DFT results

| Formula | Symmetry | Theory | V/N [A^3/atom] | observed |
|---|---|---|---|---|
| Sr6NiCu | P-31c | r2SCAN | 42.9 | - |
| FrLiTe | P4/nmm | r2SCAN+rVV10 | 35.6 | - |
| NiAs-type chromium monoantimonide | P6₃/mmc, hexagonal | r2SCAN | 20.9 | volume = 19.88 Å³/atom (diffraction) |
| CrPd2Pt | I-4m2 | r2SCAN | 14.7 | - |
| Sc₆IrGe₂ | P6̄2m, hexagonal | r2SCAN | 20.5 | - |
| La₂PtAg | P2₁/m, monoclinic | r2SCAN | 27.3 | - |
| Ba₄TiIr₂O₁₀ | Cmc2₁, orthorhombic | r2SCAN | 14.9 | - |
| Ba₂Ir₁₂Si₇ | P6̄, hexagonal | r2SCAN | 15.7 | - |
| Cu4BrCl5 | Pmmn | r2SCAN | 21.3 | - |
| BaRh₄P₂ | P4₂/mnm, tetragonal | r2SCAN | 16.3 | - |
| Ti4C2SbSe | P-6m2 | r2SCAN | 14.2 | - |
| MnPuF₆ | Fm3̄m, cubic | r2SCAN+U | 19.3 | - |